Calculations on a Sb_S center (next to 3 Hf) in NbHf2S2Te4 (P3m1) (substituted fraction x = 1/8) with PBE+D3(BJ) yield an a-axis lattice constant of 3.684 Å, a lattice constant c of 19.20 Å, an average distance from the impurity site to the 3 nearest atoms of 2.829 Å and a per-atom volume change ΔV/V0 of 0.475 %.
With DFT-PBEsol, we obtain for a vanadium dopant on a titanium site in HfZrTiN3 (P3m1) (+3% biaxial strain in the (0001) plane, 1/4 doping) an a-axis lattice constant of 3.230 Å, a lattice constant c of 7.415 Å, an average distance from the impurity site to the 6 nearest atoms of 2.201 Å and a per-atom volume change ΔV/V0 of -0.626 %.
Calculations on a Br_S center in Co3Sn2S2 (R-3m) (substituted fraction x = 1/8) with DFT-PBE yield an a-axis lattice constant of 5.420 Å, a lattice constant c of 13.26 Å, an average distance from the impurity site to the 3 nearest atoms of 2.347 Å and a per-atom volume change ΔV/V0 of 1.966 %.
With DFT-PBEsol, we obtain for Pt3Sn (Cmmm) (biaxially strained by -1.5% in the (110) plane) an a-axis lattice constant of 5.581 Å, a b-axis lattice constant of 5.771 Å and a lattice constant c of 3.946 Å.
With DFT-PBE, we obtain for a Sb_S center in manganese monosulfide (MnS) (R-3m) (substituted fraction x = 1/14) an a-axis lattice constant of 3.668 Å, a lattice constant c of 8.849 Å, an average distance from the impurity site to the 6 nearest atoms of 2.750 Å and a per-atom volume change ΔV/V0 of 1.829 %.
In experiments on AgP2 (P21/c), a = 6.217, b = 5.059, c = 7.806 Å (on the paper's own axes). Calculations on silver diphosphide (AgP2) (P2_1/c) with DFT-PBEsol yield an a-axis lattice constant of 6.141 Å, a b-axis lattice constant of 5.021 Å and a lattice constant c of 7.757 Å.
With DFT-PBEsol, we obtain for a Se_As center (next to 1 Ga and 3 In) in InGaAlAs3 (P3m1) (substituted fraction x = 1/12) an a-axis lattice constant of 4.129 Å, a lattice constant c of 10.13 Å, an average distance from the impurity site to the 4 nearest atoms of 2.657 Å and a per-atom volume change ΔV/V0 of 1.293 %.
With DFT-PBE, we obtain for La2FeAlO6 (R-3) (remark: not the ground state) an a-axis lattice constant of 5.537 Å and a lattice constant c of 13.37 Å.
Experiment gives Ge (P63/mmc) a = 3.986, c = 6.577 Å (nanostructure, synchrotron X-ray diffraction). Experiment gives Ge (cubic, Fd-3m) a density of 5.33 g/cm³ (298 K). With DFT-PBEsol, we obtain for hexagonal-diamond germanium (P6_3/mmc) an a-axis lattice constant of 4.007 Å, a lattice constant c of 6.600 Å, a mass per unit volume of 5.258 g/cm^3, a mean NN distance of 2.457 Å and a smallest separation between two non-hydrogen atoms of 2.457 Å.
With DFT-PBEsol, we obtain for Al substituting for Cd in CdS (I4/mmm) (under +3% of biaxial strain in the (001) plane, 1 in 16) an a-axis lattice constant of 3.937 Å, a lattice constant c of 5.254 Å, an average distance from the impurity site to the 6 nearest atoms of 2.507 Å and a per-atom volume change ΔV/V0 of -0.690 %.
In the lab, RuSi (Pm-3m) shows a = 2.909 Å (CsCl type). Calculations on CsCl-type ruthenium monosilicide with DFT-r2SCAN yield an a-axis lattice constant of 2.917 Å.
Calculations on a Ti_Mo center in C15 HfMo2 (substituted fraction x = 1/16) with DFT-PBEsol yield an a-axis lattice constant of 7.490 Å, an average distance from the impurity site to the 6 nearest atoms of 2.655 Å and a per-atom volume change ΔV/V0 of 0.029 %.
With DFT-r2SCAN, we obtain for a N_C center in B1 germanium carbide (substituted fraction x = 1/16) an a-axis lattice constant of 4.337 Å, an average distance from the impurity site to the 6 nearest atoms of 2.183 Å and a per-atom volume change ΔV/V0 of -0.458 %.
Calculations on an In_Pb center in matlockite (PbFCl) (P4/nmm) (12.5% In doping, -1.5% biaxial strain in the (001) plane) with DFT-PBE yield an a-axis lattice constant of 4.081 Å, a lattice constant c of 7.525 Å, an average distance from the impurity site to the 4 nearest atoms of 2.346 Å and a per-atom volume change ΔV/V0 of -0.439 %.
With DFT-r2SCAN, we obtain for a Zn_Al center in IrCuAl2 (P4/mmm) (12.5% Zn doping) an a-axis lattice constant of 2.977 Å, a lattice constant c of 5.941 Å, an average distance from the impurity site to the 8 nearest atoms of 2.605 Å and a per-atom volume change ΔV/V0 of -0.091 %.
With DFT-PBEsol, we obtain for a Hg_Ga center in GaAlO3 (R3c) (substituted fraction x = 1/8) an a-axis lattice constant of 4.939 Å, a lattice constant c of 13.27 Å, an average distance from the impurity site to the 6 nearest atoms of 2.243 Å and a per-atom volume change ΔV/V0 of 2.555 %.
Calculations on BiSbSe2Te (C2/m) with PBE+D3(BJ) yield an a-axis lattice constant of 19.36 Å, a b-axis lattice constant of 4.167 Å, a lattice constant c of 7.235 Å, a mass per unit volume of 7.067 g/cm^3, a mean NN distance of 2.887 Å and a ∠(a, c) of the conventional cell of 97.07 degrees.
With DFT-PBEsol, we obtain for a P_C center in Si2CGe (R3m) (substituted fraction x = 1/7) (remark: doubtful) an a-axis lattice constant of 3.497 Å, a lattice constant c of 17.74 Å and a per-atom volume change ΔV/V0 of 5.732 %.
Calculations on Bi substituting for Mo (site 1 of 2) in WMo2ReS8 (Pmm2) (1 in 4) with r2SCAN+D3(BJ) yield an a-axis lattice constant of 3.227 Å, a b-axis lattice constant of 12.32 Å, a lattice constant c of 5.632 Å, an average distance from the impurity site to the 6 nearest atoms of 2.628 Å and a per-atom volume change ΔV/V0 of 4.507 %.
Calculations on KNaLi2Se2 (P4mm) with DFT-PBE yield an a-axis lattice constant of 4.376 Å and a lattice constant c of 7.195 Å.
With DFT-r2SCAN, we obtain for a Pd_Ir center in skutterudite iridium triantimonide (substituted fraction x = 1/8) an a-axis lattice constant of 9.356 Å, an average distance from the impurity site to the 6 nearest atoms of 2.673 Å and a per-atom volume change ΔV/V0 of 0.912 %.
With DFT-PBEsol, we obtain for an Al_Si center in zinc silicon nitride (ZnSiN2) (R3m) (substituted fraction x = 1/7) an a-axis lattice constant of 3.059 Å, a lattice constant c of 15.54 Å, a mean separation between the doped site and its nearest neighbour (NN) of 1.795 Å and a per-atom volume change ΔV/V0 of 0.334 %.
With DFT-PBE, we obtain for a Pd_Cu center in Cu2InAlO4 (C2/m) (25% Pd doping) an a-axis lattice constant of 11.86 Å, a b-axis lattice constant of 3.082 Å, a lattice constant c of 5.474 Å, an average distance from the impurity site to the 2 nearest atoms of 2.011 Å and a per-atom volume change ΔV/V0 of 1.089 %.
Calculations on As substituting for Se in trigonal Se (P3121) (1 in 27) with r2SCAN+D3(BJ) yield an a-axis lattice constant of 4.252 Å, a lattice constant c of 5.033 Å, an average distance from the impurity site to the 2 nearest atoms of 2.424 Å and a per-atom volume change ΔV/V0 of -3.154 %.